AuAg2In (space group P3m1) by PBEsol (remark: doubtful: it includes the strain energy of another functional's geometry) → E_form 0.02 eV atom⁻¹
Nb4C3Hf (space group P6_3/mmc), -1.5% biaxial strain in the (0001) plane by RPBE → N(E) within ~0.4 eV of EF 0.531 states/eV per atom
MoRe3 (space group I4/mmm) by revPBE → calculated bandgap 0.00 eV
ordered Cd0.5Zn0.5S (space group P3m1), +0.5% biaxial strain in the (0001) plane by Stillinger-Weber (force field) → strain-induced change in total energy 0.535 meV atom⁻¹, average in-plane normal stress (+ tensile, − compressive) 0.765 GPa
Hg3S2Se (space group R3) by Stillinger-Weber (force field) → elastic constant C44 20.06 GPa, νH 0.341, speed of sound (longitudinal, polycrystalline) 3.411 km/s, vt (polycrystal) 1.677 km/s, Debye temperature derived from elastic moduli 189.1 K
PtVS4 (space group P-3m1), on the lattice of SnPtS4 by rev-vdW-DF2 → mean nearest-neighbour (NN) spacing 2.436 Å, average distance from the V site to its 6 nearest neighbors 2.453 Å
ordered Ga0.5Al0.5P (space group P-4m2), on the lattice of GaAlAs2 by LDA → lowest optical phonon frequency at Γ (imaginary shown as negative) 132.7 1/cm, mean electronic dielectric constant ε∞ 10.20
In2GaAlSb4 (space group Pmm2), -1% uniaxial strain along [010] by LDA → strain-induced change in total energy 0.702 meV atom⁻¹, stress along the uniaxial loading direction (positive for tension) -0.715 GPa
GeSb2Se2Te2, sheet by LDA (remark: doubtful) → E_vac − E_CBM 5.10 eV
Al4TeSe2S, sheet, +4% uniaxial strain in its plane, at right angles to a shortest lattice vector by PBE+D3(BJ) → conduction-band effective mass 0.55 m_0
ZnGeN2 (space group R3m), on the lattice of ZnSiN2 by PET-OMat-S+D3(BJ) (machine-learned potential) (remark: without LO-TO splitting) → ω_max(Γ) 842 1/cm; vs experiment: unstrained ZnGeN2 (Pna21): highest zone-centre phonon = 785.9 cm⁻¹ (single crystal, polarized micro-Raman)
Ga2Al2PAs3 (space group P-4m2), -1% biaxial strain in the (001) plane by PBEsol → mean atomic volume 21.9 Å3/atom
Ti2ZrNbSi8 (space group Amm2) by r2SCAN → unit cell dimension a 7.200 Å, b-axis lattice constant 3.567 Å, length of lattice vector c 13.99 Å, mass density 4.663 g/cm3, mean nearest-neighbour (NN) spacing 2.515 Å
wurtzite MnSe by PET-OMat-S (machine-learned potential) (remark: not the ground state) → Voigt–Reuss–Hill shear modulus 16.64 GPa, aggregate Young's modulus Y (VRH) 44.65 GPa, elastic constant C11 67.36 GPa, elastic constant C12 31.73 GPa, elastic constant C13 37.43 GPa, elastic constant C33 76.60 GPa
InBSb2 (space group P-4m2), +1% biaxial strain in the (001) plane by r2SCAN → strain-induced change in total energy 1.517 meV atom⁻¹, average in-plane normal stress (+ tensile, − compressive) 0.994 GPa
Zn4SSe3 (space group P4/mmm) by PBEsol → calculated bandgap 0.00 eV